Simulation summary

r2SCAN gives Ta2Al3C4 (P63/mmc) (at 5 GPa) a cell parameter a of 3.262 angstrom, a lattice constant c of 21.30 angstrom, a density ρ of 8.304 g/cm³, a mean nearest-neighbour distance of 2.038 angstrom, a shortest Ta nearest-neighbour distance of 2.195 angstrom and a largest Ta–ligand distance in the first coordination shell of 2.427 angstrom.
PBE gives BiMn2VO7 (Cm) (+2% biaxial strain in the (001) plane) a cell parameter a of 7.500 angstrom, a lattice constant b of 7.266 angstrom, a lattice constant c of 5.349 angstrom, a density ρ of 5.633 g/cm³, a mean nearest-neighbour distance of 1.872 angstrom and a shortest Mn nearest-neighbour distance of 1.911 angstrom.
PBEsol gives ZnGeN2 (R3m, rhombohedral) (at 2.5 gigapascals) a cell parameter a of 3.167 angstrom, a lattice constant c of 15.68 angstrom, a density ρ of 6.071 g/cm³, a mean nearest-neighbour distance of 1.865 angstrom, a largest N–ligand distance in the first coordination shell of 2.064 angstrom and a volumetric strain of -1.469 %.
PBEsol predicts that GeSi2N4 (P2_1/m, monoclinic) (under biaxial strain of +0.5% in the (010) plane) has a cell parameter a of 7.786 angstrom, a lattice constant b of 2.958 angstrom, a lattice constant c of 7.812 angstrom, a density ρ of 3.925 g/cm³, a mean nearest-neighbour distance of 1.754 angstrom and a shortest Si nearest-neighbour distance of 1.738 angstrom.
PBE+U predicts that Ba2NiSe3O9 (P-1, triclinic) has a cell parameter a of 7.553 angstrom, a lattice constant b of 7.924 angstrom and a lattice constant c of 9.234 angstrom.
PBE predicts that AlPb (R-3m) has a cell parameter a of 3.388 angstrom, a lattice constant c of 15.51 angstrom, a density ρ of 7.569 g/cm³ and a mean nearest-neighbour distance of 3.241 angstrom.
r2SCAN gives tetragonal Cu2HgI4 a cell parameter a of 6.087 angstrom, a lattice constant c of 12.62 angstrom, a density ρ of 5.933 g/cm³, a mean nearest-neighbour distance of 2.647 angstrom, a shortest I nearest-neighbour distance of 2.613 angstrom and a largest I–ligand distance in the first coordination shell of 2.853 angstrom. As measured, Cu2HgI4 (I-42m) has a = 6.07, c = 12.15 Å (powder) and a density of 6.116 g/cm³ (tetragonal (red)).
PBEsol predicts that orthorhombic tridymite (SiO2) (C222_1, orthorhombic) has a cell parameter a of 4.990 angstrom, a lattice constant b of 8.840 angstrom, a lattice constant c of 8.322 angstrom, a density ρ of 2.174 g/cm³ and a mean nearest-neighbour distance of 1.614 angstrom. As measured, it has a = 5.034, b = 8.755, c = 8.212 Å (diffraction, on the paper's own axes) and a density of 2.26 g/cm³ (α-tridymite).
PBE gives K2AgLuCl6 (Fm-3m, cubic) a cell parameter a of 10.61 angstrom, a density ρ of 3.187 g/cm³, a mean nearest-neighbour distance of 2.831 angstrom, a shortest K nearest-neighbour distance of 3.753 angstrom and a largest K–ligand distance in the first coordination shell of 3.753 angstrom.
PBE gives Si3Sn (P-4m2) a cell parameter a of 4.063 angstrom, a lattice constant c of 5.790 angstrom, a density ρ of 3.527 g/cm³, a mean nearest-neighbour distance of 2.455 angstrom, a shortest Sn nearest-neighbour distance of 2.581 angstrom and a largest Sn–ligand distance in the first coordination shell of 2.581 angstrom.
PBE gives Pt3NiGe2Si2 (Pm, monoclinic) (under biaxial strain of +0.8% in the (010) plane) a cell parameter a of 5.674 angstrom, a lattice constant b of 3.574 angstrom, a lattice constant c of 6.102 angstrom, a density ρ of 11.35 g/cm³, a mean nearest-neighbour distance of 2.416 angstrom and a shortest Ge nearest-neighbour distance of 2.446 angstrom.
PBEsol predicts that CoNiIn2 (P4/mmm, tetragonal) (under biaxial strain of -0.8% in the (001) plane) has a cell parameter a of 3.084 angstrom, a lattice constant c of 6.187 angstrom, a density ρ of 9.799 g/cm³, a mean nearest-neighbour distance of 2.670 angstrom, a shortest In nearest-neighbour distance of 2.667 angstrom and a largest In–ligand distance in the first coordination shell of 2.680 angstrom.
PBEsol predicts that SnGe7Si4 (P3m1) has a cell parameter a of 3.994 angstrom, a lattice constant c of 19.80 angstrom, a density ρ of 4.489 g/cm³, a mean nearest-neighbour distance of 2.434 angstrom, a shortest Ge nearest-neighbour distance of 2.403 angstrom and a largest Ge–ligand distance in the first coordination shell of 2.476 angstrom.
PBEsol gives GaAlN2 (P3m1, trigonal) (P3m1 ordering, 50% unlike pairs) a cell parameter a of 3.146 angstrom, a lattice constant c of 15.29 angstrom, a density ρ of 4.739 g/cm³ and a mean nearest-neighbour distance of 1.909 angstrom.
PBEsol gives Sn2HfRuO6 (P4/mmm, tetragonal) (at 4 gigapascals) a cell parameter a of 3.971 angstrom, a lattice constant c of 7.971 angstrom, a density ρ of 8.099 g/cm³, a mean nearest-neighbour distance of 2.130 angstrom, a shortest Ru nearest-neighbour distance of 1.944 angstrom and a largest Ru–ligand distance in the first coordination shell of 1.985 angstrom.
PBE+U gives Sr3Eu2Rh14B10 (Fmmm, orthorhombic) a cell parameter a of 5.629 angstrom, a lattice constant b of 9.936 angstrom and a lattice constant c of 28.92 angstrom.